Calculated properties

## MgAg (space group R$\bar{3}$m), Zn$_\text{Mg}$ center, Zn doping level: 6.25%
PBEsol results
DOS near E$_F$ (about ±0.4 eV): 0.315 states/eV per atom

## RhCd$_2$ (space group P4/mmm), Pd$_\text{Rh}$ center, doped with 25% palladium and biaxially strained by -0.8% in the (001) plane
PBEsol results
DOS near E$_F$ (about ±0.4 eV): 0.313 states/eV per atom

## L11 NiCu
TPSS results
DOS near E$_F$ (about ±0.4 eV): 1.083 states/eV per atom

## CSi$_7$ (space group R3m), Al$_\text{C}$ center, 1/4 substitution
PBE results
DOS near E$_F$ (about ±0.4 eV): 0.178 states/eV per atom

## Mn$_2$PtNi (space group Cmmm)
r2SCAN results
DOS near E$_F$ (about ±0.4 eV): 0.318 states/eV per atom
spin polarisation of the electronic states near the Fermi level: -10.06 %
maximum atom-resolved spin moment: 3.882 μ_B

## ordered Sn$_{0.875}$Ge$_{0.125}$ (space group P$\bar{4}$3m)
LDA results
DOS near E$_F$ (about ±0.4 eV): 0.060 states/eV per atom

## GaAlNAs (space group R3m), neutral Vac$_\text{N}$ center, 28 atoms/cell
r2SCAN+rVV10 results
DOS near E$_F$ (about ±0.4 eV): 0.131 states/eV per atom

## half-Heusler MgCuSb, Cd$_\text{Cu}$ center, 1/8 substitution
rev-vdW-DF2 results
DOS near E$_F$ (about ±0.4 eV): 0.168 states/eV per atom

## CrB-type CaSi, Y$_\text{Ca}$ center, 1/16 substitution
PBEsol results
DOS near E$_F$ (about ±0.4 eV): 0.451 states/eV per atom

## TiMo$_3$CN$_3$ (space group P3m1)
PBEsol results
DOS near E$_F$ (about ±0.4 eV): 0.451 states/eV per atom
spin polarisation of the electronic states near the Fermi level: -5.19 %
maximum atom-resolved spin moment: 0.285 μ_B
ΔH$_{mix}$ relative to TiMo$_3$N$_4$ (P$\bar{6}$m2) and TiMo$_3$C$_4$ (P$\bar{6}$m2): 38.16 meV atom⁻¹

## GeFe2O4 (space group Fd-3m)
RPBE results
DOS near E$_F$ (about ±0.4 eV): 0.453 states/eV per atom
spin polarisation of the electronic states near the Fermi level: -99.12 %
maximum atom-resolved spin moment: 3.522 μ_B
experiment: ordered moment = 4.05 μB (for Fe, 1.8 K, neutron powder diffraction)

## ScHf$_3$Al$_{12}$ (space group P4mm)
r2SCAN results
DOS near E$_F$ (about ±0.4 eV): 0.264 states/eV per atom

## Mn2PtNi5 (space group P4/mmm), neutral Ni vacancy (next to 4 Mn and 8 Ni), 32-atom cell
PBEsol results
DOS near E$_F$ (about ±0.4 eV): 1.029 states/eV per atom
spin polarisation of the electronic states near the Fermi level: 13.19 %
net spin magnetisation per cell: 36.62 μ_B
maximum atom-resolved spin moment: 3.191 μ_B

## CoNi$_3$HfZrSi$_4$ (space group P2)
PBEsol results
DOS near E$_F$ (about ±0.4 eV): 0.582 states/eV per atom
spin polarisation of the electronic states near the Fermi level: -0.98 %
maximum atom-resolved spin moment: 0.508 μ_B
ΔH$_{mix}$ relative to Co$_4$HfZrSi$_4$ (Cmmm) and Ni$_4$HfZrSi$_4$ (Cmmm): 10.32 meV atom⁻¹

## NiAs-type PtBi (space group P6$_3$/mmc), Sn$_\text{Bi}$ center, Sn doping level: 6.25%
PBE results
DOS near E$_F$ (about ±0.4 eV): 0.498 states/eV per atom

## SrCa$_4$La$_3$ (space group Im$\bar{3}$m)
PBE results
DOS near E$_F$ (about ±0.4 eV): 1.425 states/eV per atom
G$_H$: 14.14 GPa
E$_{VRH}$: 35.45 GPa
ΔH$_{mix}$ relative to SrCa (Pm$\bar{3}$m) and CaLa (Pm$\bar{3}$m): 12.98 meV atom⁻¹

## α-WC
LDA results
DOS near E$_F$ (about ±0.4 eV): 0.158 states/eV per atom

## Hf$_3$Rh$_3$Si$_2$Ge (space group P$\bar{6}$)
LDA results
DOS near E$_F$ (about ±0.4 eV): 0.586 states/eV per atom

## B2 AlCo (space group Pm-3m)
WC results
remark: doubtful
DOS near E$_F$ (about ±0.4 eV): 0.423 states/eV per atom

## Hf$_2$CO (space group R$\bar{3}$m), Ti$_\text{Hf}$ center, 1/14 substitution
r2SCAN results
DOS near E$_F$ (about ±0.4 eV): 0.271 states/eV per atom

## SnGe$_2$ (space group P$\bar{3}$m1), Sb$_\text{Sn}$ center, 1/8 substitution
LDA results
remark: doubtful
DOS near E$_F$ (about ±0.4 eV): 0.179 states/eV per atom

## AlWRu (space group P3m1)
PBEsol results
DOS near E$_F$ (about ±0.4 eV): 0.691 states/eV per atom

## AlTaCSi (space group R3m), neutral Vac$_\text{Ta}$ center, 28 atoms/cell
PBEsol results
DOS near E$_F$ (about ±0.4 eV): 0.291 states/eV per atom

## WN (10$\bar{1}$0) surface (space group P6$_3$mc), 7.6 Å thin film
PBEsol results
DOS near E$_F$ (about ±0.4 eV): 0.597 states/eV per atom